Q: What does DD-r2SCANH give for Ag4SSe (P4mm)?
A: The theoretical maximum bandgap in the neighbourhood of the Fermi energy is 1.418 eV and the theoretical gap between the highest occupied and lowest unoccupied levels is 1.418 eV.

Q: What does DSH give for P substituting for Te (next to 6 Ca) in SrCa2Te3 (P-3m1) (8.33% P) (remark: doubtful: the run may have ended in a false, metastable or unconverged electronic or spin state)?
A: The theoretical maximum bandgap in the neighbourhood of the Fermi energy is 2.094 eV, the theoretical gap between the highest occupied and lowest unoccupied levels is 0.000 eV and the total magnetic moment per cell is 0.500 μ_B.

Q: What does GW (G0W0 from HSE06) give for Ga6PAs5 (Pmm2)?
A: The theoretical maximum bandgap in the neighbourhood of the Fermi energy is 1.899 eV and the theoretical gap between the highest occupied and lowest unoccupied levels is 1.899 eV.

Task: estimate the MS1 result for the point defect Cl_O (5-fold site) in Sr2MgTeO6 (C2/m) (on 1 of 24 sublattice sites).
Answer: theoretical maximum bandgap in the neighbourhood of the Fermi energy 2.008 eV and theoretical gap between the highest occupied and lowest unoccupied levels 0.175 eV

Q: What does PBEsol give for the point defect Sn_Ir in Ca4IrO6 (R-3c) (on 1 of 4 sublattice sites)?
A: The theoretical maximum bandgap in the neighbourhood of the Fermi energy is 2.488 eV and the theoretical gap between the highest occupied and lowest unoccupied levels is 0.000 eV.

Q: What does HSEsol+SOC give for a neutral Te-on-Ti antisite in a sheet of TiGeTe4 (36-atom cell)?
A: The theoretical maximum bandgap in the neighbourhood of the Fermi energy is 0.873 eV and the theoretical gap between the highest occupied and lowest unoccupied levels is 0.873 eV.

Task: estimate the HSE06 result for the neutral point defect V_Pt in TiTcPtAl (F-43m) (32-atom simulation cell).
Answer: theoretical maximum bandgap in the neighbourhood of the Fermi energy 0.482 eV and theoretical gap between the highest occupied and lowest unoccupied levels 0.000 eV

Task: estimate the PBEsol result for ZnTa2SO5 (Amm2) (pair in the close arrangement).
Answer: theoretical maximum bandgap in the neighbourhood of the Fermi energy 1.304 eV and theoretical gap between the highest occupied and lowest unoccupied levels 1.304 eV

Q: What does r2SCAN+D3(BJ) give for the point defect Nb_In in β-indium monoselenide (P63/mmc) (on 1 of 16 sublattice sites)?
A: The theoretical maximum bandgap in the neighbourhood of the Fermi energy is 0.565 eV and the theoretical gap between the highest occupied and lowest unoccupied levels is 0.565 eV.
In experiments on undoped InSe (P63/mmc), the band gap is 1.34 eV (single crystal, 17 K, optical absorption edge).

Task: estimate the DD-r2SCANH result for Ta2Ru3Si2 (R3m).
Answer: theoretical maximum bandgap in the neighbourhood of the Fermi energy 0.654 eV and theoretical gap between the highest occupied and lowest unoccupied levels 0.654 eV

Task: estimate the ωB97X result for the neutral point defect V_K (site 2 of 2) in K2CaSnO4 (P2/m) (32-atom simulation cell) (remark: doubtful: the moment doesn't fit the electron count, so bands are partly filled on this k-mesh).
Answer: theoretical maximum bandgap in the neighbourhood of the Fermi energy 4.752 eV, theoretical gap between the highest occupied and lowest unoccupied levels 0.000 eV, total magnetic moment per cell 0.750 μ_B and largest local magnetic moment (spin contribution) 0.135 μ_B

Task: estimate the N12 result for the neutral point defect V_Te (site 2 of 4) in ordered ZnS0.5Te0.5 (P3m1) (48-atom simulation cell).
Answer: theoretical maximum bandgap in the neighbourhood of the Fermi energy 0.367 eV and theoretical gap between the highest occupied and lowest unoccupied levels 0.367 eV
In the lab, undoped ZnS0.5Te0.5 (alloy) shows a band gap of 2.36 eV.

Task: estimate the HSE06 result for ordered Ga0.6Al0.4P0.4As0.6 (C2).
Answer: theoretical maximum bandgap in the neighbourhood of the Fermi energy 2.107 eV and theoretical gap between the highest occupied and lowest unoccupied levels 2.107 eV

Task: estimate the r2SCAN+D3(BJ) result for the neutral point defect Br_I in AcBr2I (Cmcm) (24-atom simulation cell).
Answer: theoretical maximum bandgap in the neighbourhood of the Fermi energy 3.384 eV and theoretical gap between the highest occupied and lowest unoccupied levels 3.384 eV

Q: What does r2SCAN give for the point defect N_O (next to 2 Cd, 2 Mg and 2 Zn) in ordered Mg0.25Cd0.25Zn0.5O (Cmmm) (on 1 of 16 sublattice sites)?
A: The theoretical maximum bandgap in the neighbourhood of the Fermi energy is 0.326 eV and the theoretical gap between the highest occupied and lowest unoccupied levels is 0.265 eV.

Q: What does B1WC give for the point defect Zn_Cu in Cs4Cu2SbBi (Amm2) (dopant: Zn, 12.5%)?
A: The theoretical maximum bandgap in the neighbourhood of the Fermi energy is 0.756 eV, the theoretical gap between the highest occupied and lowest unoccupied levels is 0.569 eV, the total magnetic moment per cell is 1 μ_B and the largest local magnetic moment (spin contribution) is 0.078 μ_B.

Task: estimate the HSE06 result for the neutral point defect V_Na in NaZnP (P63/mmc) (24-atom simulation cell).
Answer: theoretical maximum bandgap in the neighbourhood of the Fermi energy 1.973 eV and theoretical gap between the highest occupied and lowest unoccupied levels 0.000 eV

Task: estimate the rev-vdW-DF2 result for the point defect Al_Sc in ScAgZrSe4 (Imma) (on 1 of 4 sublattice sites).
Answer: theoretical maximum bandgap in the neighbourhood of the Fermi energy 0.242 eV and theoretical gap between the highest occupied and lowest unoccupied levels 0.242 eV

Task: estimate the r2SCAN+rVV10 result for the neutral point defect Sn_Mg (site 1 of 2) in Mg2SnZnO4 (Pm) (32-atom simulation cell).
Answer: theoretical maximum bandgap in the neighbourhood of the Fermi energy 1.129 eV and theoretical gap between the highest occupied and lowest unoccupied levels 1.129 eV

Task: estimate the PBEsol result for the point defect Li_Si in rutile-type silicon dioxide (on 1 of 8 sublattice sites) (remark: doubtful: the moment doesn't fit the electron count, so bands are partly filled on this k-mesh).
Answer: theoretical maximum bandgap in the neighbourhood of the Fermi energy 5.258 eV and theoretical gap between the highest occupied and lowest unoccupied levels 0.000 eV
As measured, undoped SiO2 (P42/mnm) has an optical gap of 8.75 eV (single crystal, 290 K, optical absorption threshold).

Task: estimate the HSE06 result for the point defect Ga_Sn in Rb2SnAs2 (Ibam) (dopant: Ga, 25%) (remark: doubtful: the cells may be in different spin or electronic states, so their differences needn't come from the stated change).
Answer: theoretical maximum bandgap in the neighbourhood of the Fermi energy 1.431 eV and theoretical gap between the highest occupied and lowest unoccupied levels 0.000 eV

Task: estimate the r2SCAN+rVV10 result for the point defect Ti_Ge (site 2 of 3) in triclinic CaGe2O5 (on 1 of 12 sublattice sites).
Answer: theoretical maximum bandgap in the neighbourhood of the Fermi energy 3.476 eV and theoretical gap between the highest occupied and lowest unoccupied levels 3.476 eV

Q: What does PBEsol give for Si substituting for Al (site 2 of 3) in In2GaAl3As6 (P1) (1 in 12)?
A: The theoretical maximum bandgap in the neighbourhood of the Fermi energy is 0.496 eV and the theoretical gap between the highest occupied and lowest unoccupied levels is 0.000 eV.

Q: What does LDA give for Ag substituting for Cu in YScCu2O4 (P-3m1) (1 in 8)?
A: The theoretical maximum bandgap in the neighbourhood of the Fermi energy is 2.486 eV and the theoretical gap between the highest occupied and lowest unoccupied levels is 2.486 eV.

Q: What does rVV10 give for Cr substituting for S in GaS (R-3m) (7.14% Cr)?
A: The theoretical maximum bandgap in the neighbourhood of the Fermi energy is 0.534 eV and the theoretical gap between the highest occupied and lowest unoccupied levels is 0.000 eV.
Experimentally, GaS (3-layer polytype, R-3m) has a band gap of 2.55 eV (film, room-temperature photoluminescence).

Task: estimate the HSE06 result for the point defect Ba_Sr in cubic perovskite strontium titanium oxide (on 1 of 8 sublattice sites).
Answer: theoretical maximum bandgap in the neighbourhood of the Fermi energy 3.281 eV and theoretical gap between the highest occupied and lowest unoccupied levels 3.281 eV
In the lab, undoped SrTiO3 (Pm-3m) shows a band gap of 3.2 eV (298 K).

Task: estimate the MS2 result for the neutral point defect Nb_Te in Rb3NbSe3Te (R3m) (32-atom simulation cell).
Answer: theoretical maximum bandgap in the neighbourhood of the Fermi energy 0.701 eV and theoretical gap between the highest occupied and lowest unoccupied levels 0.701 eV

Q: What does r2SCAN give for vanadium incorporated on the germanium sublattice in germanium oxide (I4/m) (dopant: V, 25%)?
A: The theoretical maximum bandgap in the neighbourhood of the Fermi energy is 1.397 eV and the theoretical gap between the highest occupied and lowest unoccupied levels is 0.000 eV.
In experiments on undoped GeO2 (rutile, P42/mnm), the band gap is 4.6 eV.

Task: estimate the PBEsol result for the neutral point defect V_Si (site 2 of 2) in LuSi2TaO8 (I-4m2) (36-atom simulation cell).
Answer: theoretical maximum bandgap in the neighbourhood of the Fermi energy 2.096 eV and theoretical gap between the highest occupied and lowest unoccupied levels 2.096 eV

Task: estimate the WC result for the point defect F_O (4-fold site) in lanthanum orthoantimonate (C2/c) (on 1 of 16 sublattice sites).
Answer: theoretical maximum bandgap in the neighbourhood of the Fermi energy 1.239 eV and theoretical gap between the highest occupied and lowest unoccupied levels 0.000 eV

Task: estimate the HSE06 result for the neutral point defect V_S (site 2 of 2) in ordered Rb0.5K0.5ScS2 (P-6m2) (32-atom simulation cell) (remark: doubtful: the result may owe much to the strain of another method's geometry).
Answer: theoretical maximum bandgap in the neighbourhood of the Fermi energy 2.488 eV

Q: What does DD-PBE0 give for Pt substituting for W in WO3 (Pm-3m) (11.1% Pt) (remark: doubtful: the moment doesn't fit the electron count, so bands are partly filled on this k-mesh)?
A: The theoretical maximum bandgap in the neighbourhood of the Fermi energy is 2.198 eV, the theoretical gap between the highest occupied and lowest unoccupied levels is 0.000 eV, the total magnetic moment per cell is 0.999 μ_B and the largest local magnetic moment (spin contribution) is 0.082 μ_B.
In experiments on undoped WO3 (P21/c), the band gap is 2.62 eV.